Co2PdPt5 [I4/mmm] (+1.2% uniaxial strain along [001]) was studied in MACE-MPA-0 (machine-learned potential), where its volume per atom equals 15 Å³ per atom.

Within HSE06, VSi [Pnma] (remark: without LO-TO splitting) is found to have a top zone-centre optical mode of 490 1/cm.

MnPtNi4 [Cmmm, no. 65] (uniaxial strain ∥ [100]: -1.5%) was studied in PBEsol+DMFT, where its largest lasting magnetic moment of any d shell in the paramagnetic regime equals 3.673 Bohr magnetons and its maximum equal-time d-shell moment equals 3.816 Bohr magnetons.

Within r2SCAN, Ba2STe [R3m] is found to have a density of 3.547 g/cc, an average nearest-neighbor distance ⟨dNN⟩ of 3.131 Å, a length of lattice vector a of 5.178 Å, a cell length c of 26.27 Å and a mean Ba-site bond distance (CN = 4) of 3.217 Å.

Within MS-PBEl, YTlPbI6 [P312] is found to have a heat of formation of -1.1 eV/atom.

Within r2SCAN, RhPd5 [P4/mmm] is found to have a density of electronic states g(E) within roughly 0.2 eV on either side of the Fermi level of 1.934 states/eV per atom.

SrTa2O6 [P-31m, no. 162] was studied in PET-OMat-S (machine-learned potential), where its energy per atom referenced to the P4/mmm structure equals -6.91 meV atom⁻¹.

Within HSE06, Hf2Mn2Al3 [P6/mmm] (remark: not the ground state) is found to have a density of electronic states g(E) within roughly 0.4 eV on either side of the Fermi level of 0.495 states/eV per atom, a spin polarization ratio near the Fermi energy of 26.23 %, a max. Γ phonon freq. (computed cell) of 469.9 1/cm and a largest atomic spin magnetic moment of 4.176 Bohr magnetons.

SbN9 [R-3] (at 4 GPa) was studied in PET-OMat-S+D3(BJ) (machine-learned potential), where its volume per atom equals 13 Å³ per atom.

Within HSE06, Hf2WCu [P4/mmm] (on the lattice of Ti2WCu) is found to have a calculated Eg of 0.0 eV.

Experiment gives ZnTe (P63mc) a band gap of 2.3 eV (nanostructure, micro-photoluminescence of single nanowires at room temperature). hexagonal ZnTe [P63mc, no. 186] (uniaxial strain ∥ [0001]: +1.5%) was studied in MN15-L, where its calculated Eg equals 1.8 eV.

Within LDA, Li4Rh4PbSi3 [I4mm, no. 107] is found to have a density of electronic states g(E) within roughly 0.4 eV on either side of the Fermi level of 0.237 states/eV per atom.

Within WC, CaTeF6 [Fm-3m, no. 225] is found to have a hole effective mass (harmonic mean over directions) of 1.270 m_e.

Cu2GaTlS4 [I-42m, no. 121] was studied in PBEsol, where its bulk modulus equals 76 GPa.

Within PBEsol, WV2C2 [R-3m, no. 166] is found to have a stiffness matrix element C33 of 440.2 GPa, a stiffness matrix element C44 of 110.7 GPa, a Poisson's ratio νH in the Hill approximation of 0.277, an isotropic aggregate VP of 6.825 km/s, a transverse acoustic velocity vT in polycrystalline form of 3.789 km/s and a ΘD (elastic) of 572.9 K.

Sc8Li3Mg [Cm, no. 8] was studied in r2SCAN (remark: doubtful: the cell and its end members may not have kept one structure), where its formation energy referenced to the Cmcm phases of Sc2Mg and Sc2Li equals 5.685 meV atom⁻¹.

HfNi5 [Cmmm, no. 65] (constrained to the HfPd5 lattice) was studied in r2SCAN, where its density of electronic states g(E) within roughly 0.2 eV on either side of the Fermi level equals 1.047 states/eV per atom, its spin polarization ratio near the Fermi energy equals -62.95 % and its largest atomic spin magnetic moment equals 0.629 Bohr magnetons.

Sn3S2Se4 [P-3m1] (+4.5% biaxial strain in the (0001) plane) was studied in HSE06+D3, where its calculated Eg equals 1.2 eV.

Experimentally, NiAsSe (P213) has a volume of 16.66 Å³/atom (diffraction). NiAsSe [Pmn21, no. 31] was studied in TM, where its volume per atom equals 17 Å³ per atom.

L12 Ni3Fe was studied in MACE-MPA-0 (machine-learned potential) (remark: without LO-TO splitting), where its top zone-centre optical mode equals 268 1/cm.

Cu2ZnSnS4 [I-4] was studied in revPBE0, where its calculated direct gap Eg,dir equals 2.024 eV.

Ti2NbSn [P4/mmm] was studied in WC, where its heat of formation equals -0.3 eV/atom.

ordered ZrHfSi0.25Ge0.75 [I4mm, no. 107] (constrained to the Zr4Ti4SiGe3 lattice) was studied in PBEsol, where its density of electronic states g(E) within roughly 0.4 eV on either side of the Fermi level equals 0.593 states/eV per atom.

Fe7Al2 [P-3m1, no. 164] (+3.6% biaxial strain parallel to (0001)) was studied in MACE-MPA-0 (machine-learned potential) (remark: without LO-TO splitting), where its top zone-centre optical mode equals 329 1/cm.